DFT results

trigonal InGaSbAs (P3m1, #156) by SevenNet-l3i5 (machine-learned potential) -> volume 30.2 Å³/atom
rhombohedral In2S3 (R-3m, #166), -1% uniaxial strain along [1-100] by LDA -> volume 21.2 Å³/atom; vs observed: unstrained In2S3 (R-3c): volume 21.83 Å³/atom (diffraction)
orthorhombic SnGeSi2O8 (Imm2, #44), at 5 GPa by PBEsol -> volume 9.2 Å³/atom
Mo (Im-3m) by r2SCAN -> volume 15.6 Å³/atom; vs observed: volume 15.57 Å³/atom (diffraction)